As measured, CoCr2O4 (Fd-3m) has a volume of 10.34 Å³/atom (diffraction). Within HSE06, spinel CoCr2O4 in Fd-3m is found to have a V/N of 10 A^3/atom.

Within r²SCAN+rVV10, Sr3WN4 in Pmn21 is found to have a V/N of 19 A^3/atom.

IrNiBa₂O₆ in P3m1, no. 156 was studied in r²SCAN+U, where its V/N equals 14 A^3/atom.

Lu8Zr7N6 in R-3m was studied in r²SCAN, where its V/N equals 18 A^3/atom.

AgBa₃TeO₆F in P2₁/m, no. 11 was studied in r²SCAN, where its V/N equals 17 A^3/atom.

In the lab, Sn2Mn (I4/mcm) shows a volume of 20.13 Å³/atom (diffraction). Sn₂Mn in I4/mcm, no. 140 was studied in r²SCAN, where its V/N equals 21 A^3/atom.

Within r²SCAN, W₇Ge in P4/mmm, no. 123 is found to have a V/N of 16 A^3/atom.

NaPdF3 in Pnma was studied in r²SCAN, where its V/N equals 15 A^3/atom.

In₁₅GeIrSi₇O₄₀ in P1, no. 1 was studied in r²SCANh, where its V/N equals 14 A^3/atom.

Within r²SCAN, V₂B₅ in R3̄m, no. 166 (spin polarisation off) is found to have a V/N of 8 A^3/atom.

YPdPt2 in P4/mmm was studied in LDA, where its V/N equals 16 A^3/atom.

Within r²SCAN+rVV10, RbSbO2 in C2/c is found to have a V/N of 20 A^3/atom.